Simulation summary

crystal	space group	case	measured	theory	formation energy from the elements [eV atom⁻¹]
Ge2Te3	R-3	-	-	r²SCAN+rVV10	-0.05
Hf$_8$Zr$_7$WO$_{32}$	No. 1	-	-	r²SCAN	-3.63
Tl	Fm-3m	no spin	-	r²SCAN+rVV10	0.02
CeNi$_3$Zn$_2$	No. 191	-	-	r²SCAN+rVV10	-0.31
Ga$_{16}$MoSi$_{15}$O$_{48}$	No. 149	-	-	r²SCAN	-2.40
W$_3$MoS$_8$	No. 187	-	-	r²SCAN+D4	-0.94
SiS$_2$	No. 186	-	SiS2 (Ibam): formation enthalpy -250 kJ/mol (298 K, thermochemical tables)	vdW-DF-cx	-0.65
Ti$_5$Co$_6$Cu	No. 71	-	-	r²SCAN	-0.32
MgAl$_2$H$_8$	No. 164	-	formation enthalpy -70.6 kJ/mol (at 298.15 K)	r²SCAN+rVV10	-0.08
Fe$_3$Ir$_2$	No. 139	-	-	r²SCAN	-0.16
ScPd$_2$Sn$_2$	No. 59	-	-	r²SCAN+rVV10	-0.73
CdO	Fm-3m	-	formation enthalpy -258.2 kJ/mol, or -1.338 eV/atom (monteponite)	r²SCANh	-1.25
ZnNiW$_2$O$_8$	No. 13	-	-	r²SCAN+U	-2.01
Mg$_{24}$Zn$_4$Ni$_3$SnO$_{32}$	No. 139	-	-	r²SCAN+U	-2.59
CdBe$_2$Te$_3$	No. 36	-	-	r²SCAN+rVV10	-0.46
TiCo2B4	Immm	-	-	r²SCAN	-0.58
Ra$_3$Te$_2$O$_9$	No. 194	-	-	r²SCAN	-2.12
ZrTi3O8	Cmmm	-	-	r²SCAN+U	-3.39
YAg$_8$Al$_7$Te$_{16}$	No. 82	-	-	HSEsol	-0.51
Hf$_5$IrAl$_2$	No. 140	-	-	r²SCAN	-0.46
Ti4Ni4Si7	I4/mmm	-	-	r²SCAN	-0.72
HfMoP	No. 189	-	-	r²SCAN	-1.03
CuZn$_2$InSe$_4$	No. 82	-	-	r²SCAN	-0.70
S24 Sc23 Se24 Tc1	P1, no. 1	-	-	r²SCAN	-1.63